Simulation summary

According to r2SCAN, hexagonal SrAuAs(11-24) (space group P6_3/mmc) has a surface energy γ of 0.70 J/m2.
At the r2SCAN+rVV10 level, trigonal YNi4PSe4 (space group P3m1) shows an average volume per atom of 18.1 Å³/atom.
At the r2SCAN level, monoclinic Ba2Co5P4 (space group C2/m) shows a largest atom-resolved magnetic moment of 0.81 Bohr magnetons, a μ_0M_s of 0.00 T, an absolute value of the spin polarization at EF of 0.00 % and an energy of the lowest non-ferromagnetic order relative to the ferromagnetic state of -12 meV per magnetic atom.
According to r2SCAN, tetragonal Mo3Mn(201) (space group P4/mmm) has a surface energy γ of 2.88 J/m2.
According to r2SCAN, MoMnCo2 (space group Cmcm) (no spin) has a theoretical E_gap of 0.00 eV.
According to r2SCAN, orthorhombic Ti4CoC2(001) (space group Cmcm) has a surface energy γ of 2.31 J/m2.
According to r2SCAN+rVV10, rhombohedral GeSe (space group R3m) (spin-restricted) has a ρ of 5.49 g cm⁻³ and a cohesive energy of 3.57 eV/atom. When GeSe (Pnma) is measured, the density is 5.6 g/cm³ and the cohesive energy is 642 kJ/mol, or 3.33 eV per atom (heats of formation).
According to r2SCAN, cubic K3In2 (space group P4_132) has a ΔEf of -0.07 eV/atom.
At the r2SCAN level, rhombohedral FeCoGe2 (space group R3m) (remark: the magnetic order is undecided) shows a largest atom-resolved magnetic moment of 3.09 Bohr magnetons, a μ_0M_s of 0.79 T, an absolute value of the spin polarization at EF of 35 % and an energy of the lowest non-ferromagnetic order relative to the ferromagnetic state of 1 meV per magnetic atom.
According to r2SCAN, triclinic CaZnUO5 (space group P-1) has a ρ of 6.14 g cm⁻³, an E_compound − E_competing phases of 82 meV per atom and a cohesive energy of 5.84 eV/atom.
According to r2SCAN, monoclinic Li3Te2 (space group C2) has a ΔEf of -1.07 eV/atom.
According to r2SCAN, monoclinic InNb3O6 (space group P2_1/c) has a ρ of 5.96 g cm⁻³, an E_compound − E_competing phases of 45 meV per atom, a cohesive energy of 6.34 eV/atom and a density of states at the Fermi level of 0.03 per eV per atom.
At the r2SCAN level, triclinic PdB (space group P1) shows a ΔEf of -0.14 eV/atom.
At the r2SCAN level, monoclinic SrCa4Si2 (space group Cm) shows a ρ of 2.33 g cm⁻³, an E_compound − E_competing phases of 23 meV per atom, a cohesive energy of 3.23 eV/atom and a density of states at the Fermi level of 0.12 per eV per atom.
At the r2SCAN+U level, orthorhombic VO2 (space group Pmn2_1) shows an average volume per atom of 9.9 Å³/atom. As measured, VO2 (P21/c) has a volume of 9.79 Å³/atom (diffraction).
At the r2SCAN level, RbLiO2 (space group C2/m) shows an average volume per atom of 14.2 Å³/atom.
According to r2SCAN, triclinic Fe3ReO8(001) (space group P1) (remark: may be polar) has a surface energy γ of 0.40 J/m2.
At the r2SCAN level, rhombohedral InCr2W2O3F9(11-23) (space group R32) (remark: may be polar) shows a surface energy γ of 0.78 J/m2.
According to r2SCAN+U, cubic Ba3Fe4O9 (space group Im-3) has a theoretical direct band gap of 2.66 eV.
At the r2SCAN+rVV10 level, orthorhombic Y2NbS5 (space group Pnnm) shows an average volume per atom of 20.0 Å³/atom.
At the r2SCAN+rVV10 level, tetragonal HgMn3Te4 (space group P-4m2) shows a magnetic moment per atom of 0.00 μB per atom.
At the r2SCAN level, triclinic Hf2GeO2 (space group P-1) shows a ρ of 10.68 g cm⁻³, an E_compound − E_competing phases of 86 meV per atom, a cohesive energy of 6.93 eV/atom and a density of states at the Fermi level of 0.12 per eV per atom.
According to r2SCAN, NbWCo2 (space group Pbcm) (remark: the magnetic order is undecided) has a largest atom-resolved magnetic moment of 2.02 Bohr magnetons, a μ_0M_s of 0.76 T, an absolute value of the spin polarization at EF of 18 % and an energy of the lowest non-ferromagnetic order relative to the ferromagnetic state of 0.0 meV per magnetic atom.
At the r2SCAN level, YMn2Si2 (space group I4/mmm) shows a ρ of 5.36 g cm⁻³, an E_compound − E_competing phases of -49 meV per atom, a cohesive energy of 4.61 eV/atom and a density of states at the Fermi level of 0.38 per eV per atom. In experiments on it, the density is 5.18 g/cm³ (ThCr2Si2 type, powder, 293 K, from lattice constants, neutron diffraction).